{"compound": "trigonal CdMg3SeTe3", "space_group": "P3m1, No. 156", "method": "PET-MAD-S 1.6 (machine-learned potential)", "remark": "without LO-TO splitting", "maximum zone-center phonon frequency (no LO-TO splitting) [1/cm]": 304}
{"compound": "tetragonal Cd3Sn2SeTe4", "space_group": "I4mm, No. 107", "method": "PBEsol", "remark": "without LO-TO splitting", "maximum zone-center phonon frequency (no LO-TO splitting) [1/cm]": 151}
{"compound": "tetragonal VGe2 (vanadium digermanide)", "space_group": "I4/mmm, No. 139", "method": "LDA", "remark": "without LO-TO splitting", "maximum zone-center phonon frequency (no LO-TO splitting) [1/cm]": 252}
{"compound": "KBrCl2", "space_group": "R-3m", "method": "vdW-DF2", "remark": "without LO-TO splitting", "maximum zone-center phonon frequency (no LO-TO splitting) [1/cm]": 239}
{"compound": "cubic ScRuNiAl", "space_group": "F-43m, No. 216", "method": "PBEsol", "remark": "without LO-TO splitting", "maximum zone-center phonon frequency (no LO-TO splitting) [1/cm]": 309}
{"compound": "cubic CaAg2In", "space_group": "Fm-3m, No. 225", "system": "at 6 gigapascals", "method": "HSE06", "remark": "without LO-TO splitting", "maximum zone-center phonon frequency (no LO-TO splitting) [1/cm]": 223}
{"compound": "tetragonal Pb2GeSSe2", "space_group": "I4mm, No. 107", "method": "MACE-MPA-0 (machine-learned potential)", "remark": "without LO-TO splitting", "maximum zone-center phonon frequency (no LO-TO splitting) [1/cm]": 222}
{"compound": "rhombohedral Mg2Hg3Se3Te2", "space_group": "R3m, No. 160", "system": "-1.5% equibiaxial strain in (0001)", "method": "PET-OMAD-S+D3(BJ) (machine-learned potential)", "remark": "without LO-TO splitting", "maximum zone-center phonon frequency (no LO-TO splitting) [1/cm]": 319}
{"compound": "cubic SiF4 (silicon tetrafluoride)", "space_group": "I-43m, No. 217", "system": "at 6 gigapascals", "method": "PET-OMat-S+D3(BJ) (machine-learned potential)", "remark": "without LO-TO splitting", "maximum zone-center phonon frequency (no LO-TO splitting) [1/cm]": 950}
{"compound": "cubic KPd2H", "space_group": "Fd-3m, No. 227", "method": "PBEsol", "remark": "without LO-TO splitting", "maximum zone-center phonon frequency (no LO-TO splitting) [1/cm]": 1252}
{"compound": "CdI2-type silicon disulfide", "space_group": "P-3m1, No. 164", "system": "[11-20] axis strained uniaxially by -1%", "experimental value": "unstrained SiS2 (bulk chain structure of edge-sharing tetrahedra, Ibam): highest zone-centre phonon = 630 cm⁻¹ (Raman)", "method": "PBEsol+D3(BJ)", "remark": "without LO-TO splitting", "maximum zone-center phonon frequency (no LO-TO splitting) [1/cm]": 590}
{"compound": "monoclinic CuCdAlTe3", "space_group": "Cm, No. 8", "method": "r2SCAN", "remark": "without LO-TO splitting", "maximum zone-center phonon frequency (no LO-TO splitting) [1/cm]": 323}